DFT results

Ba$_3$Ga$_3$NbSi$_2$O$_{14}$ in P321, No. 150 | a fit to the RPA's screening (on r²SCAN's bands) | screening parameter: 1.38 Å⁻¹
CuZn$_2$AlS$_4$ in I-42m, No. 121, (001)-oriented surface | r²SCAN | surface formation energy: 0.8 J m⁻²
NbSn$_2$ in Fddd, No. 70 | r²SCAN | cell volume per atom: 23 A^3/atom; vs experiment: volume 22.12 Å³/atom (diffraction)
RhSn2 in I4/mcm | r²SCAN | cell volume per atom: 20 A^3/atom; vs experiment: volume 19.25 Å³/atom (diffraction)